DFT results

Measurements on In (I4/mmm) find a volume of 26.02 Å³/atom (diffraction).
Task: estimate the PBEsol result for In (I4/mmm).
Answer: mean atomic volume 25.3 Å^3/atom

Q: What does PBE give for Mn3Ge (P63/mmc, #194) (remark: doubtful)?
A: The density of states within about 0.2 eV of the Fermi energy is 0.920 states/eV per atom and the spin polarisation of the electronic states near the Fermi level is 24.98 %.

Q: What does revPBE give for GeC4Si3 (P3m1)?
A: The theoretical bandgap is 1.19 eV.

Task: estimate the PBEsol result for BiAuPd2 (Fm-3m, #225).
Answer: formation enthalpy -0.21 eV/atom

Q: What does LDA give for GaIn2P3 (Cm, #8) (under biaxial strain of -1.5% in the (001) plane)?
A: The electron effective mass is 0.08 mₑ.

Q: What does PBE give for PtTaMn6N2 (P4/mmm, #123) (same cell size and shape as Mn6RuPtN2) (remark: doubtful)?
A: The density of states within about 0.2 eV of the Fermi energy is 0.918 states/eV per atom, the spin polarisation of the electronic states near the Fermi level is 20.87 % and the maximum local spin moment is 3.192 μ_B.

Task: estimate the MACE-MPA-0 (machine-learned potential) result for Ni3Pt3Fe2 (Cmmm, #65) (+3% strain applied along the [010] axis).
Answer: mean atomic volume 13.3 Å^3/atom

Task: estimate the r2SCAN result for ZnMgO2 (P-4m2, #115) (under biaxial strain of +0.75% in the (001) plane).
Answer: lowest ω_opt(Γ) (< 0 if imaginary) 191.6 cm^-1 and direction-averaged optical dielectric constant 3.450

Task: estimate the PBE result for Ag3Ni (Pm-3m, #221).
Answer: Poisson's ratio νH in the Hill approximation 0.375, longitudinal wave speed cL in a polycrystal 3.860 km s⁻¹, transverse sound velocity vt of the polycrystalline aggregate 1.729 km s⁻¹ and Debye temperature derived from elastic moduli 230.3 K

Q: What does PET-OMat-S (machine-learned potential) give for SnO2 (P42/nmc, #137) (same cell size and shape as ZrO2)?
A: The lowest ω_opt(Γ) (< 0 if imaginary) is -79.64 cm^-1.

Q: What does MACE-MPA-0 (machine-learned potential) give for Cd5PbS2Se4 (Cm, #8) (-0.75% strain applied along the [010] axis)?
A: The mean atomic volume is 30.3 Å^3/atom.

Q: What does MACE-MPA-0 (machine-learned potential) give for CuCo7Ta4 (C2/m, #12) (under biaxial strain of +1% in the (100) plane)?
A: The energy difference ΔE with respect to the unstrained lattice is 2.789 meV atom⁻¹ and the mean in-plane stress (negative in compression) is 3.439 GPa.

Task: estimate the bond-order (force field) result for wurtzite CdSe (under biaxial strain of -0.8% in the (0001) plane).
Answer: energy difference ΔE with respect to the unstrained lattice 1.117 meV atom⁻¹ and mean in-plane stress (negative in compression) -0.850 GPa

In experiments on unstrained SiC (4H, P63mc), the electron mass is 0.4 m_e (per valley with 3 valleys, used for Richardson constant on (0001)).
Q: What does GLLB-SC give for 4H-SiC (under biaxial strain of -1.5% in the (10-10) plane)?
A: The electron effective mass is 0.37 mₑ.

Task: estimate the HSE06@PBE result for SnMg2GeO6 (R3, #146) (+6.75% shear, axes [1-100] and [0001]).
Answer: theoretical lowest direct band-gap energy E_dir 5.248 eV

Experimentally, GeS (Pnma) has a volume of 20.54 Å³/atom (diffraction).
Task: estimate the PBEsol result for GeS (R3m, #160).
Answer: mean atomic volume 20.0 Å^3/atom